Computed values

r2SCAN+rVV10 predicts that carbon ditelluride [Cmce] (P = 2 GPa) has a calculated density of 5.255 g/cc, a nearest-neighbor distance averaged over all atoms of 1.913 Å and a shortest Te–X distance (X any atom) of 1.913 Å. rev-vdW-DF2 gives AsSb [C2/m] a theoretical band gap of 0.00 eV. When AsSb (R3m) is measured, the band gap is 0 eV (metallic, no gap). PET-OMat-S (machine-learned potential) predicts that MnAu5 [Cmmm] has a bulk modulus of 128 GPa. DFT (PBEsol) gives FePd6Ni2 [Fmmm] (biaxially strained by -1.2% in the (001) plane) a volume of 13.3 Å3/atom. DFT (LDA) gives Cd3S2Se [R3m] a theoretical smallest valence-to-conduction band gap at the same k-point of 0.627 eV. TM predicts that W4Al3 [I4/mmm] has a theoretical band gap of 0.00 eV. DFT (r2SCAN) gives tungsten diarsenide [I4/mcm] (in the WSb2 lattice) a theoretical band gap of 0.00 eV. mTASK predicts that vanadium disulfide [P-3m1] (in the SeS2 lattice) has a DOS near E_F (about ±0.2 eV) of 0.665 states/eV per atom, a Fermi-surface average of v_F of 1.829 10⁵ m/s, a spin polarization ratio near the Fermi energy of 97.99 % and a highest spin moment of any atom of 1.836 μB. r2SCAN+D3(BJ) predicts that SnIBr2 [C2/m] (biaxially strained by -3% in the (001) plane) has a total energy per atom referenced to zero strain of 5.445 meV per atom and a mean in-plane normal stress in the tension-positive convention of -0.723 GPa. DFT (r2SCAN) gives Zr2TaNbGe2 [Immm] a longest center-to-vertex distance in the Zr coordination polyhedron of 2.818 Å. DFT (r2SCAN) gives CdMnTe2 [Cm] (biaxially strained by -2% in the (001) plane) a conduction-band effective mass of 0.91 mₑ. hybrid DFT (HSE06) predicts that TiIrO3 [R3c] has a theoretical band gap of 0.00 eV.